Calculated properties

When Ca2Mn3O8 (C2/m) is calculated with PBE+U, the largest spin moment on one atom is 3.140 μB. Experimentally, Ca2Mn3O8 (C2/m) has an ordered moment of 2.5 μB (for Mn, 4 K, neutron powder diffraction).
When Pb$_{2}$HfSnO$_{6}$ (P4/m) is calculated with SevenNet-0 (machine-learned potential), the volume is 14 Å³/atom.